Simulation summary

GGA-PBEsol run on ordered Mg0.5Zn0.5O [R-3m], (0001) plane strained biaxially by +0.8% finished: cell volume per atom = 10 A^3/atom
GGA-PBE run on K3Cu3As2 [R-3m], (0001) plane strained biaxially by +1.5% finished: cell volume per atom = 26 A^3/atom
GFN1-xTB (tight binding) run on SiGe7 [P-43m] finished: wavenumber of the lowest-lying optical phonon at the Brillouin zone centre (negative if imaginary) = 60.91 1/cm
MACE-MPA-0 (machine-learned potential) run on TaWCrAsP2 [Cm] finished: Voigt–Reuss–Hill shear modulus = 104.3 GPa, VRH Young's modulus = 263.2 GPa, Voigt-Reuss-Hill Poisson ratio ν_VRH = 0.262, longitudinal wave speed c_L in a polycrystal = 5.586 km s⁻¹, polycrystalline transverse sound velocity = 3.172 km s⁻¹, elastic-constant Debye temperature T_D = 427.8 K
GGA-PBEsol run on NbVO5 [Cm] finished: computed direct band gap = 1.965 eV
GGA-PBEsol run on RuRh3Co2 [C2/m] finished: minimum distance from Ru to its nearest neighbors = 2.575 Å, d_max from Ru to its first coordination shell = 2.631 Å
GGA-PBEsol run on YSc2Ga3N6 [C2] finished: ρ_calc = 5.972 g cm⁻³, avg. NN distance r_NN = 2.125 Å, lattice parameter a = 5.516 Å, cell parameter along the b axis = 9.290 Å, length of lattice vector c = 5.489 Å, lattice angle β of the conventional cell = 111.1 degrees
AM05 run on GeTiCSn [P3m1] finished: mean density of states in a window of roughly ±0.2 eV centred on E_F = 0.688 states/eV per atom, mean magnitude of the group velocity on the Fermi surface = 2.750 10⁵ m/s
PET-MAD-S 1.6 (machine-learned potential) run on Cd2ZnTe3 [Cm] finished: bulk modulus K = 40 GPa
r²SCAN run on Cs2O, two-dimensional crystal finished: computed direct band gap = 1.347 eV
PBE+D3(BJ) run on Sn5O6 [P21/c], -2% uniaxial strain along [001] finished: computed direct band gap = 1.714 eV
PBE0 run on MnPS3 [C2/m] finished: computed band-gap energy = 3.5 eV [expt.: optical gap 2.94 eV (with localised transitions between d levels at lower energies, at 5 K)]
PBE+D3(BJ) run on InB7N8 [Cm] finished: ⟨d_NN⟩ (In site, 3-fold coordination) = 2.142 Å
GGA-PBE run on ordered Ga0.2Sc0.8N [R-3m] finished: ε(0) = 55
r²SCAN run on Ni4TiSiO8 [F-43m] finished: largest atomic spin magnetic moment = 1.633 μ_B
r²SCAN run on Fe4CoPt2Ni [Cm] finished: mean density of states in a window of roughly ±0.2 eV centred on E_F = 0.681 states/eV per atom, near-E_F spin polarization = -59.70 %, largest atomic spin magnetic moment = 3.129 μ_B
GGA-PBEsol run on W3MoO12 [Pmm2], -0.8% biaxial strain in the (001) plane finished: cell volume per atom = 14 A^3/atom
r²SCAN run on Hf3Ta3Al6C10 [P-3m1] (remark: doubtful: it includes the strain energy of another functional's geometry) finished: ΔH_f = -0.6 eV per atom
PBE+U+D3 run on InBiO2 [P4mm] finished: computed band-gap energy = 0.0 eV
GGA-PBE run on Sn3SiO8 [Cmmm], +3% biaxial strain in the (100) plane finished: d_max from O to its first coordination shell = 2.078 Å, out-of-plane strain normal to (100) = -1.211 %
GGA-PBEsol run on HgMg3S3Se [P3m1] finished: ΔH_f = -1.1 eV per atom
GGA-PBE run on Pb4C3Ge [P-4m2], at 6 GPa finished: cell volume per atom = 21 A^3/atom
PET-OMAD-S (machine-learned potential) run on BaSrZrNbO6 [P4mm], -1.2% biaxial strain in the (100) plane finished: E_strained − E_unstrained = 4.899 meV/atom, average in-plane stress (tensile positive) = -4.825 GPa
HSE run on BiSbSe3, two-dimensional crystal, ε_biax = +2% in plane (remark: doubtful) finished: ionization potential (IP) = 6.1 eV